Calculated properties

| compound | symmetry | theory | remark | result | lab value |
|---|---|---|---|---|---|
| TiTaSi2 | Pmm2 | PBE | doubtful: it includes the strain energy of another functional's geometry | E_form -0.39 eV atom⁻¹ | - |
| half-Heusler NiMnSb | F-43m | PBEsol | - | frequency of the lowest Γ-point optical mode (negative values denote imaginary frequencies) 185.0 cm-1 | - |
| AgIn | Pm-3m | PBEsol | doubtful | mean Fermi velocity ⟨vF⟩ 12.00 10⁵ m/s | - |
| cubic K2SiF6 | Fm-3m | PBE+D3 | - | mean atomic volume 15.0 Å^3/atom | volume 14.95 Å³/atom (298 K, diffraction) |
| W7Ta | C2/m | LDA | doubtful: it includes the strain energy of another functional's geometry | E_form -0.05 eV atom⁻¹ | - |
| BaNi2GeSn | I4mm | PET-OMat-S (machine-learned potential) | without LO-TO splitting | highest optical phonon frequency at Γ 240 cm-1 | - |
| CoNi4Si10 | R-3m | MACE-MPA-0 (machine-learned potential) | - | frequency of the lowest Γ-point optical mode (negative values denote imaginary frequencies) 58.31 cm-1 | - |
| BaAl2HfO6 | P4/mmm | optB86b-vdW | - | electron band mass 0.56 m_0 | - |